[r2SCAN+rVV10] tetragonal Ge1 Hg2 S2 (P-4m2): modulus of elasticity in shear = 12 GPa, E = 31 GPa
[r²SCAN] Mo (P63/mmc): cell volume per atom = 16 Å³ per atom; vs observed: Mo (Im-3m): volume = 15.59 Å³/atom (diffraction)
[HSE] hexagonal Be5 Mg1 N4 (P6_3mc): cell volume per atom = 7 Å³ per atom
[r²SCAN] tetragonal S1 Se1 Zn2 (P-4m2), (100) surface: surface energy γ = 0.5 J/m^2
[HSE] trigonal As1 Br1 I6 Mg2 (P-3): calculated direct band gap = 3.32 eV, calculated band gap including spin-orbit coupling = 3.09 eV, ρ_calc = 3.61 g/cc, formation energy with respect to competing phases = 9 meV atom⁻¹
[HSE06 with spin-orbit coupling where it matters] orthorhombic Be1 Hg1 Te2 (Pna2_1), carriers: both: CBM effective mass = 0.31 m₀
[Boltzmann equation in PET-MAD, on a structure that the potential relaxed and DFT didn't] monoclinic Ba1 Cd2 Li2 Na1 Sb4 Y1 (P2_1/m), temperature: 300: wave-like tunneling fraction of κ_L at room temperature from the Boltzmann transport equation with a machine learning potential = 9.88 %, τ_4ph⁻¹/τ_tot⁻¹ for heat-carrying phonons at room temperature (machine-learned potential, Boltzmann equation) = 6.2 %, phonon mean free path at 50% cumulative lattice thermal conductivity at room temperature (BTE, machine-learning potential) = 34.5 nm, lattice contribution to the a-axis thermal conductivity at room temperature (MLFF + BTE) = 1.49 W/(m·K), bb component of the lattice thermal conductivity tensor at room temperature (BTE with MLIP force constants) = 1.84 W/(m·K), c-axis phonon thermal conductivity κ_ph at room temperature (Boltzmann transport equation, MLFF) = 1.37 W/(m·K)
[G0W0 from r2SCAN, with spin-orbit coupling where it matters, averaged at 300 K, over all directions] cubic ZnAl2S4 (zinc thioaluminate) (Fd-3m): average hole effective mass (G0W0) = 0.75 m₀
[r2SCAN+rVV10] Zn2AuGaTe4 (I-42m), (102) surface: surface energy γ = 0.4 J/m^2
[r2SCAN+U] cubic NiO2 (nickel dioxide) (Pa-3): calculated direct band gap = 3.27 eV
[r2SCAN+rVV10] trigonal Bi1 Ge1 In1 Sn1 Te6 (P-3), temperature: 300: largest eigenvalue of κ_lat (r2SCAN, phonon BTE, T = 300 K) = 1.83 W/(m·K), direction-averaged phonon thermal conductivity of the isotopically pure crystal at room temperature from the Boltzmann transport equation with r2SCAN = 1.43 W/(m·K), four-phonon contribution to the total scattering rate of heat-carrying phonons at room temperature (BTE, r2SCAN) = 7.3 %, phonon mean free path at 50% cumulative lattice thermal conductivity at room temperature (BTE, r2SCAN) = 43.0 nm, κ_L along a at room temperature (BTE, r2SCAN) = 1.83 W/(m·K), b-axis lattice thermal conductivity at room temperature from the Boltzmann transport equation with r2SCAN = 1.83 W/(m·K)
[r2SCAN+U] CsTlCu2O2 (Pmn21): net magnetic moment μ = 0.0 μB per atom
[r2SCAN+rVV10] Cu2AuTaTe4 (P-42m), temperature: 300: c-axis κ_lat at room temperature from first-principles Boltzmann transport (r²SCAN) = 3.01 W/(m·K)
[r2SCAN with the gap of HSE06, with independent particles] cubic K1 O6 Sb2 Ta1 (Pa-3), gap: HSE06: layer thickness d (OD = 3, λ = 193 nm) = 88 nm, optical constant n of the film at a wavelength of 193 nm = 2.09, extinction coefficient κ of the film at a wavelength of 193 nm = 1.19
[r2SCAN+U] orthorhombic Mg1 O3 V1 (Cmcm): cell volume per atom = 14 Å³ per atom; vs observed: Mg1 O3 V1 (Cmmm): volume = 13.88 Å³/atom (diffraction)
[r²SCAN] triclinic Mo6 S6 Se2 Th1 (P-1): ρ_calc = 6.75 g/cc, formation energy with respect to competing phases = -1 meV atom⁻¹, cohesive energy = 5.21 eV/atom
[HSE] PbSn3Se4 (P21/m): calculated direct band gap = 1.29 eV
[r2SCAN+rVV10] cubic Al3 Ga1 Sb4 (P-43m), temperature: 300: c-axis κ_lat at room temperature from first-principles Boltzmann transport (r²SCAN) = 41.28 W/(m·K)
[r²SCAN] orthorhombic Al3 Cu1 Pd1 (Cmcm): bulk elastic modulus = 129 GPa
[r2SCANh] cubic Ag3 Ge3 P6 Sn2 (I-43m): enthalpy of formation = -0.1 eV/atom
[r²SCAN] hexagonal Co1 Pa3 Sn3 Tc2 (P-62m): enthalpy of formation = -0.4 eV/atom
[r²SCAN] rhombohedral Sc4 Zr5 (R-3m), (01-12) surface: workfunction = 3.6 eV
[r2SCAN+rVV10] orthorhombic Ge1 O4 Ti1 (Cmmm): enthalpy of formation = -2.6 eV/atom
[Eliashberg theory (on r2SCAN's linear response, with PBEsol's spin-orbit correction)] cubic Ba4 Mg1 O12 Sb3 (Im-3m), spin-orbit: if heavy: superconducting transition temperature from isotropic Eliashberg theory = 15.7 K, anisotropic Migdal–Eliashberg critical temperature T_c (r²SCAN, SOC-corrected where applicable) = 15.8 K, electron-phonon mass enhancement parameter λ = 0.84, logarithmic moment ω_log of the Eliashberg spectral function at the r2SCAN level, after any spin-orbit correction = 33.3 meV, Sommerfeld constant from r2SCAN with any spin-orbit coupling correction included = 6.22 mJ/(mol K²), clean-limit London penetration depth (r2SCAN, with any spin-orbit correction) = 108 nm
[r2SCAN+D4] monoclinic Br1 C1 Y1 (C2/m): bulk elastic modulus = 30 GPa
[optB86b-vdW] monoclinic O1 Rb6 (C2/m): enthalpy of formation = -0.5 eV/atom
[HSE06+D3] rhombohedral In1 S1 Se1 Tl1 (R3m): calculated energy band gap = 0.7 eV
[r²SCAN] rhombohedral Al1 Ca1 H24 Ir2 Re1 Y4 (R3m): bulk elastic modulus = 67 GPa
[G0W0 with spin-orbit coupling] monoclinic PbTeO3 (lead tellurite) (P2_1/c): calculated energy band gap = 4.5 eV
[G0W0 with spin-orbit coupling] Ba3Be4Si4B4O21 (Pmn21): calculated energy band gap = 9.5 eV
[r2SCAN, for the best-conducting or the mean polarisation] trigonal Bi3 Ho8 O8 Te1 (P-3m1) (remark: above a zero of ε1 at 1.28 eV that is too damped to count): energy of the lowest-lying plasmon mode for the most conducting or the mean polarization = 14.72 eV
[HSE] monoclinic Ag1 Al4 K3 O8 (P2_1/c): calculated direct band gap = 4.07 eV